{"compound": "CaV2O4", "space_group": "P21/c", "method": "r2SCAN+U", "bulk modulus B0 [GPa]": 183}
{"compound": "BiRb3Se3", "space_group": "R3m, No. 160", "method": "r2SCAN+rVV10", "bulk modulus B0 [GPa]": 15}
{"compound": "In2S3", "space_group": "Pbcn, No. 60", "method": "PBEsol", "bulk modulus B0 [GPa]": 81, "expt.": "In2S3 (I41/amd): bulk modulus 63 GPa (powder, high-pressure X-ray diffraction)"}
{"compound": "Fe2Mn2BAs2", "space_group": "I4/m, No. 87", "method": "r2SCAN", "bulk modulus B0 [GPa]": 119}
{"compound": "PdGe", "space_group": "P4/nmm, No. 129", "method": "PBEsol", "bulk modulus B0 [GPa]": 146}
{"compound": "Zn16Cd16OTe31", "space_group": "Cmm2, No. 35", "method": "r2SCAN", "bulk modulus B0 [GPa]": 45}
{"compound": "Ga3Pt2Ge", "space_group": "Pn-3m, No. 224", "method": "r2SCAN", "bulk modulus B0 [GPa]": 123}
{"compound": "VTaK2N4", "space_group": "Pbca, No. 61", "method": "r2SCAN", "bulk modulus B0 [GPa]": 60}
{"compound": "Sn5In2Ni2Nd3", "space_group": "Cmmm, No. 65", "method": "r2SCAN", "bulk modulus B0 [GPa]": 76}
{"compound": "FeMn4BaGe2Sb", "space_group": "P4/mmm, No. 123", "method": "r2SCAN", "bulk modulus B0 [GPa]": 61}
{"compound": "Mo3O8", "space_group": "P2_1, No. 4", "method": "r2SCAN+U", "bulk modulus B0 [GPa]": 96}
{"compound": "Zr2Hf2CsN5", "space_group": "R-3m, No. 166", "method": "r2SCAN+rVV10", "bulk modulus B0 [GPa]": 173}
{"compound": "BaB2S", "space_group": "P4/nmm, No. 129", "method": "r2SCAN+rVV10", "bulk modulus B0 [GPa]": 67}
{"compound": "Al6ZnAs4Se4", "space_group": "Pm, No. 6", "method": "r2SCAN+rVV10", "bulk modulus B0 [GPa]": 57}
{"compound": "Al2Mg2Te2SeS2", "space_group": "P-3m1, No. 164", "method": "r2SCAN+rVV10", "bulk modulus B0 [GPa]": 36}
{"compound": "Pt4Hf3ScGe4", "space_group": "P-43m, No. 215", "method": "LDA", "bulk modulus B0 [GPa]": 163}
{"compound": "AlPd2CsGe", "space_group": "P4/nmm, No. 129", "method": "r2SCAN+rVV10", "bulk modulus B0 [GPa]": 26}
{"compound": "AlSc2N", "space_group": "P6_3/mmc, No. 194", "method": "r2SCAN", "bulk modulus B0 [GPa]": 113}
{"compound": "Pd5MgTe4", "space_group": "C2, No. 5", "method": "PBEsol", "bulk modulus B0 [GPa]": 80}
{"compound": "Nb5Ru3O16", "space_group": "P-42_1m, No. 113", "method": "r2SCAN", "bulk modulus B0 [GPa]": 245}
{"compound": "AuTi2C", "space_group": "P4/nmm, No. 129", "method": "r2SCAN", "bulk modulus B0 [GPa]": 183}
{"compound": "L10 RhV", "method": "r2SCAN", "bulk modulus B0 [GPa]": 254}
{"compound": "Zr2Sb", "space_group": "I4/mmm, No. 139", "method": "r2SCAN", "bulk modulus B0 [GPa]": 113}
{"compound": "FeO", "space_group": "I4/mmm, No. 139", "method": "r2SCAN+U+rVV10", "bulk modulus B0 [GPa]": 163, "expt.": "FeO (wüstite, Fm-3m): bulk modulus 153 GPa (298 K, isothermal, K' fixed at 4)"}
{"compound": "ThGe", "space_group": "Fm-3m, No. 225", "method": "PBEsol", "bulk modulus B0 [GPa]": 94}
{"compound": "Sr3Sn5", "space_group": "Cmcm", "method": "r2SCAN", "bulk modulus B0 [GPa]": 36}
{"compound": "InZr4N5", "space_group": "I4/m", "method": "r2SCAN", "bulk modulus B0 [GPa]": 239}
{"compound": "Cs5Mo4AsO16", "space_group": "P-1", "method": "r2SCAN", "bulk modulus B0 [GPa]": 18}
{"compound": "K2C2O4·H2O", "space_group": "C2/c, No. 15", "method": "r2SCAN+rVV10", "bulk modulus B0 [GPa]": 30}
{"compound": "DyMgNi4", "space_group": "F-43m", "method": "r2SCAN", "bulk modulus B0 [GPa]": 137}
{"compound": "IrRhFeGe", "space_group": "I-4m2, No. 119", "method": "r2SCAN", "bulk modulus B0 [GPa]": 238}
{"compound": "Li2NH", "space_group": "Pnma, No. 62", "method": "r2SCAN", "bulk modulus B0 [GPa]": 41}